{"formula": "PtO2", "sg": "Fm-3m", "experiment": "PtO2 (P-3m1): band gap 1.3 eV (film, optical)", "xc": "rSCAN", "computed Eg [eV]": 0.00}
{"formula": "Zn2AsI", "sg": "P-6m2, hexagonal", "xc": "DFT-PBE", "density of states at the Fermi energy [states/eV per atom]": 0.194, "average electron speed at the Fermi level [10⁵ m/s]": 5.832}
{"formula": "rock-salt NaBr", "sg": "Fm-3m", "experiment": "band gap 7.4 eV", "xc": "DFT-r2SCAN", "computed minimum direct energy gap [eV]": 5.017}
{"formula": "bixbyite In2O3", "sg": "Ia-3, cubic", "case": "(001) plane strained biaxially by -3%", "experiment": "unstrained In2O3 (bixbyite, Ia-3): band gap 2.93 eV", "xc": "DFT-PBEsol", "computed minimum direct energy gap [eV]": 1.084}